VPd [#51], -0.75% uniaxial strain along [100]; DFT-r2SCAN (remark: without LO-TO splitting); maximum zone-center phonon frequency (no LO-TO splitting): 240 1/cm
WZ GaAs, -1.5% biaxial strain in the (11-20) plane; PET-OMAD-S+D3(BJ) (machine-learned potential) (remark: without LO-TO splitting); maximum zone-center phonon frequency (no LO-TO splitting): 273 1/cm [experiment: GaAs (P63mc): highest zone-centre phonon = 267 cm⁻¹ (nanostructure, Raman scattering at room temperature)]
LaCu2Ga3 [P6/mmm]; DFT-HSE06 (remark: without LO-TO splitting); maximum zone-center phonon frequency (no LO-TO splitting): 242 1/cm
HfCu4ZnAl2 [#123]; MACE-MPA-0 (machine-learned potential) (remark: without LO-TO splitting); maximum zone-center phonon frequency (no LO-TO splitting): 276 1/cm
Mg4ZnCd3Ga4 [#215]; DFT-HSE06 (remark: without LO-TO splitting); maximum zone-center phonon frequency (no LO-TO splitting): 234 1/cm
Cd4HgS5 [#160]; DFT-r2SCAN (remark: without LO-TO splitting); maximum zone-center phonon frequency (no LO-TO splitting): 294 1/cm
NbPt2Al [#123]; DFT-HSE06 (remark: without LO-TO splitting); maximum zone-center phonon frequency (no LO-TO splitting): 340 1/cm
HfCrAg [#129], on the lattice of HfNbAg; MACE-MPA-0 (machine-learned potential) (remark: without LO-TO splitting); maximum zone-center phonon frequency (no LO-TO splitting): 137 1/cm
SnGe3Si [Imm2]; DFT-r2SCAN (remark: without LO-TO splitting); maximum zone-center phonon frequency (no LO-TO splitting): 437 1/cm
Al2GeTe [#122]; DFT-r2SCAN (remark: without LO-TO splitting); maximum zone-center phonon frequency (no LO-TO splitting): 387 1/cm
Si4GeC3 [#215], +0.8% biaxial strain in the (001) plane; DFT-r2SCAN (remark: without LO-TO splitting); maximum zone-center phonon frequency (no LO-TO splitting): 659 1/cm
Sr2NbO4 [#139], +2% uniaxial strain along [110]; DFT-HSE06 (remark: without LO-TO splitting); maximum zone-center phonon frequency (no LO-TO splitting): 601 1/cm